Computed values

formula; space group; case; theory; result; experiment
ZrSnGe₂O₈; No. 25; -; DFT-PBEsol; atomic volume 10.7 Å^3/atom; -
AlGaSc₂O₆; No. 8; -; DFT-PBEsol; "lattice parameter a 11.69 Å; b 3.114 Å; unit-cell edge length c 5.819 Å; ρ_calc 4.444 g/cm³; ⟨d_NN⟩ 1.909 Å; β (conventional cell) 94.66 degrees"; -
RbNa5S6; Amm2; +1.5% biaxial strain in the (010) plane; DFT-PBEsol; harmonic mean of the directional hole effective masses 1.222 m_0; -
Mo₃TiGe₈; No. 6; -1% [100] uniaxial strain; DFT-PBEsol; "lattice parameter a 6.307 Å; b 3.428 Å; unit-cell edge length c 8.659 Å; ρ_calc 8.131 g/cm³; ⟨d_NN⟩ 2.583 Å; shortest Mo–neighbor distance in the first coordination shell 2.551 Å"; -
SiC; No. 187; -; vdW-DF-cx; "C33 42.25 GPa; C44 15.13 GPa; Poisson's ratio (Hill) 0.238"; SiC (P63mc): Poisson's ratio = 0.17 (ceramic, X-ray elastic constant from (2.0.15) plane, sintered, textured, X-ray diffraction under bending)
FeSrO₂; No. 123; moments aligned ferromagnetically; DFT (LDA); "N(E) within ~0.4 eV of E_F 0.474 states/eV per atom; spin polarization near E_F -59.22 %; largest on-site spin moment 2.240 μ_B"; FeSrO2 (P4/mmm): ordered moment = 3.6 μB (for Fe, 10 K, neutron powder diffraction)
InGa2AlO6; Cm; -; PBEsol+D3(BJ); atomic volume 11.1 Å^3/atom; -
SiSn; No. 186; -; DFT (r2SCAN); atomic volume 27.2 Å^3/atom; -